Simulation summary

compound & space group & system & functional & remark & computed VBM–CBM gap [eV] & lab value \\
\hline
As$_3$Ga$_2$In$_2$P & Cmm2 & P1 chemical order, 67% hetero-pairs & HSE03 & - & 0.73 & - \\
Ge$_3$Nb$_2$Zr$_2$ & C2/m & +0.75% biaxial strain parallel to (001) & HISS+SOC & - & 0.00 & - \\
HgMgTe$_4$Zn$_2$ & Fmm2 & - & r2SCAN-L & - & 1.26 & - \\
Y3IrCuNiAl3 & P-62m & - & HSE06 hybrid DFT & - & 0.00 & - \\
hexagonal iron germanide & P6/mmm & - & PBEsol+SOC & - & 0.00 & band gap 0 eV (hexagonal kagome (CoSn type), metallic, no gap) \\
FeV$_{10}$ & C2/m & - & DFT (PBEsol) & - & 0.00 & - \\
Co4Pd3 & I4/mmm & - & DFT (PBEsol) & - & 0.00 & - \\
chalcopyrite silver gallium sulfide & - & +1.6% biaxial strain parallel to (100) & evGW0@r2SCAN & - & 2.37 & unstrained AgGaS2 (I-42d): band gap 2.7 eV (300 K, thermal gap) \\
Ni6SiGe & P4/mmm & P4/mmm order with 67% unlike pairs & HSE06 hybrid DFT & - & 0.00 & - \\
AgZn$_5$ & F$\bar{4}$3m & - & HSE06 hybrid DFT & - & 0.00 & - \\
MoNbSe$_4$ & P$\bar{3}$m1 & uniaxial strain ∥ [11$\bar{2}$0]: +1.5%, transverse dimensions constant & HSE06+D3(BJ) & - & 0.00 & - \\
Hg2Mg4SeTe5 & P3m1 & - & HSE06 hybrid DFT & - & 0.98 & - \\
CoO$_6$Pb$_2$Te & R$\bar{3}$ & - & HSE12s & doubtful: the run may have ended in a false, metastable or unconverged electronic or spin state & 3.67 & - \\
antifluorite magnesium germanide & Fm$\bar{3}$m & +2% biaxial strain parallel to (111) & SCAN & - & 0.26 & unstrained Mg2Ge (Fm-3m): band gap 0.55 eV (polycrystal, thermal gap, extrapolated to 0 K) \\
SnTiPtSe6 & P-31c & - & HSE06+D3(BJ) & - & 0.75 & - \\
IrV & P4/mmm & lattice parameters set to VCu values & r2SCAN meta-GGA & - & 0.00 & - \\